Formula & Symmetry & Case & Theory & Remark & Result & lab value \\
\hline
ZnMg$_3$O$_4$ & Pmn2$_1$ & temperature: 300, mass of: Zn, mass: 24.3 & Boltzmann equation in the hybrid HSE06, with Zn's mass set to 24.3 & - & share of the lattice thermal conductivity that is tunnelling between modes at 300 K by the Boltzmann equation in HSE06, with one element's mass changed 1.00 %; share of the heat-carrying phonons' scattering that is by four-phonon collisions at 300 K by the Boltzmann equation in HSE06, with one element's mass changed 5.3 %; free path beyond which half of the heat is carried at 300 K by the Boltzmann equation in HSE06, with one element's mass changed 81.5 nm; lattice thermal conductivity along a at 300 K by the Boltzmann equation in HSE06, with one element's mass changed 71.74 W/(m K); lattice thermal conductivity along b at 300 K by the Boltzmann equation in HSE06, with one element's mass changed 73.25 W/(m K); lattice thermal conductivity along c at 300 K by the Boltzmann equation in HSE06, with one element's mass changed 82.36 W/(m K) & - \\
Cu3InO6 & Cmmm & - & r2SCAN+U & - & density 6.40 g/cm³; energy above competing phases 112 meV/atom & - \\
Ni2TiAl & Fm-3m & - & linear response in r2SCAN & - & electron-phonon coupling λ in r2SCAN 0.62 & - \\
BiCaBa & P4/nmm & - & r2SCAN+rVV10 & the magnetic order is undecided & largest atomic moment 0.20 μB; magnetisation 0.10 T; size of the spin polarisation at Fermi level 89 %; lead of parallel spins over the best other order 3 meV per magnetic atom & - \\
InCo & P6/mmm & gap: HSE06 & Meep, on PBEsol & - & mask's difference in best focus between two pitches 11.6 nm; contrast of the mask's dense lines 92.8 % & - \\
Sc$_3$Sb$_2$Se & P-3m1 & - & r2SCAN+rVV10 & - & width of the hyperbolic range of photon energy 0.00 eV; chroma C* 2; lightness L* 69.6; redness a* 2; yellowness b* 0.0; least plasma energy over polarisations 2.59 eV & - \\
SnRhS & P2$_1$/c & - & derived from AMSET without the carriers' screening of phonons (r2SCAN's bands fitted to HSE06's, with spin-orbit coupling), and from the phonons' Boltzmann equation (r2SCAN+rVV10) & - & peak figure of merit with electrons at 600 K for the lattice scaled from 300 K 0.256 & - \\
wolframite-type MoMnO$_4$ & P2/c & - & r2SCAN+U+rVV10 & - & density 5.26 g/cm³; energy above competing phases -83 meV/atom & MoMnO4 (monoclinic, C2/m): density 4.05 g/cm³ (298 K) \\
kesterite SnZnCu$_2$Se$_4$ & I-4 & - & HSE & - & least vertical distance from the electrons' band to the next, near its edge, in HSE06, up to 5 eV 1.75 eV & - \\
tetragonal garnet CaGeO$_3$ & - & - & HSE & - & energy of formation -2.39 eV per atom & CaGeO3 (P-1): formation enthalpy -1280 kJ/mol (298 K, thermochemical tables) \\
AlCuTeSe & Cc & - & Boltzmann equation in r2SCAN & - & share of the lattice thermal conductivity that is tunnelling between modes at 300 K by the Boltzmann equation in r2SCAN 1.26 %; ratio of the best direction's lattice thermal conductivity to the worst's at 300 K by the Boltzmann equation in r2SCAN 1.17; lattice thermal conductivity in its worst direction at 300 K by the Boltzmann equation in r2SCAN 6.19 W/(m K); mean width of the phonons, as a share of their frequency, at 300 K by the Boltzmann equation in r2SCAN 1.55 %; mean lattice thermal conductivity at 300 K by the Boltzmann equation in r2SCAN 6.66 W/(m K) & - \\
Ba2GeAs2 & P21/c & - & r²SCAN & - & energy of formation -1.10 eV per atom & - \\
Sr2FeSbO6 & P21/c & - & r2SCAN+U & - & density 5.97 g/cm³; energy above competing phases -41 meV/atom & - \\
BaV3O8 & P21/m & - & harmonic phonons (r2SCAN+U, with PBEsol+U's Born charges) & - & lowest optical phonon at Γ (negative if imaginary) by r2SCAN+U 55 cm⁻¹; highest phonon at Γ without the LO shift by r2SCAN+U 1014 cm⁻¹; lowest phonon among the waves that double the cell (negative if imaginary) by r2SCAN+U 32 cm⁻¹; most imaginary phonon (negative, or 0 if there is none) by r2SCAN+U 0 cm⁻¹; top of the phonon spectrum by r2SCAN+U 1061 cm⁻¹; mean phonon frequency by r2SCAN+U 384 cm⁻¹ & - \\
Re$_2$ThSiC & Cmcm & - & r²SCAN & - & net moment 0.00 μB per atom & - \\
Sn$_2$P$_2$S$_6$ & P2$_1$/c & - & HSE & - & calculated band gap 2.21 eV & - \\
Ba$_2$OTe & P4/nmm & - & r2SCAN+rVV10 & - & volume 31.7 Å³ per atom & volume 31.49 Å³/atom (200 K, diffraction) \\
NbTlTeO$_6$ & Ima2 & (001) facet & r²SCAN & - & surface energy 0.91 J/m² & - \\
PbCd$_2$SiP$_4$ & I-4 & - & PBEsol, with the gap widened to HSE06's & - & electronic permittivity with the gap widened to HSE06's 12.0; static permittivity with the gap widened to HSE06's 15.8 & - \\
NiV11O18 & P1 & - & r2SCAN+U & - & density 4.98 g/cm³; energy above competing phases 15 meV/atom; states at Fermi level 0.23 per eV per atom & - \\
ZnTeO$_4$ & P2$_1$/c & (010) facet & r2SCAN+rVV10 & - & surface energy 1.29 J/m² & - \\
MgZr2 & R-3m & (10-14) surface & r2SCAN+rVV10 & - & surface energy 1.61 J/m² & - \\
Li$_4$Fe(P$_3$O$_9$)$_2$·4H$_2$O & P-1 & - & r2SCAN+U & - & density 2.41 g/cm³; energy above competing phases 42 meV/atom & - \\
AlMnEr & Imma & - & r²SCAN & - & volume 19.4 Å³ per atom & - \\
GaMg$_2$SbO$_6$ & R3 & - & strained cells' stresses (r2SCAN) & - & longitudinal modulus, as AMSET was given it 313 GPa & - \\
Tl2MnSnTe4 & I-42m & - & r2SCAN+rVV10 & without LO-TO splitting & top optical phonon 203 cm⁻¹ & - \\
Er$_{2}$FeGa$_{8}$ intermetallic & #123 & - & r²SCAN & - & energy of formation -0.44 eV per atom & - \\
IrZr & Cmcm & - & G₀W₀@r2SCAN & - & lifetime of electrons at 2 eV by G0W0 9.8 fs; inelastic mean free path of electrons at 2 eV by G0W0 2.9 nm; inelastic mean free path of electrons at 5 eV by G0W0 0.7 nm; lifetime of holes at 2 eV by G0W0 10.1 fs; inelastic mean free path of holes at 2 eV by G0W0 3.1 nm & - \\
In$_2$MnF$_6$ & Imma & - & HSE06+D3 & - & largest atomic moment 4.25 μB; magnetisation 0.00 T; lead of parallel spins over the best other order -7 meV per magnetic atom & - \\
ilmenite-type LiAsO$_3$ & - & temperature: 300, mass of: Li, mass: 24.3 & Boltzmann equation in the hybrid HSE06, with Li's mass set to 24.3 & - & share of the lattice thermal conductivity that is tunnelling between modes at 300 K by the Boltzmann equation in HSE06, with one element's mass changed 3.00 %; share of the heat-carrying phonons' scattering that is by four-phonon collisions at 300 K by the Boltzmann equation in HSE06, with one element's mass changed 13.0 %; free path beyond which half of the heat is carried at 300 K by the Boltzmann equation in HSE06, with one element's mass changed 49.0 nm; lattice thermal conductivity along a at 300 K by the Boltzmann equation in HSE06, with one element's mass changed 18.14 W/(m K); lattice thermal conductivity along b at 300 K by the Boltzmann equation in HSE06, with one element's mass changed 18.14 W/(m K); lattice thermal conductivity along c at 300 K by the Boltzmann equation in HSE06, with one element's mass changed 3.62 W/(m K) & - \\
WCaN$_3$ & C2/m & - & HSE & - & lattice thermal conductivity along a at 300 K by the Boltzmann equation in HSE06 3.58 W/(m K); lattice thermal conductivity along b at 300 K by the Boltzmann equation in HSE06 7.04 W/(m K); lattice thermal conductivity along c at 300 K by the Boltzmann equation in HSE06 4.13 W/(m K); free path beyond which half of the heat is carried at 300 K by the Boltzmann equation in HSE06 16.8 nm; mean lattice thermal conductivity with one isotope of each element at 300 K by the Boltzmann equation in HSE06 4.98 W/(m K); share of the heat-carrying phonons' scattering that is by four-phonon collisions at 300 K by the Boltzmann equation in HSE06 5.0 % & - \\
Pd5InSe2 & I4/mmm & - & r2SCAN+rVV10 & - & energy of formation -0.42 eV per atom & - \\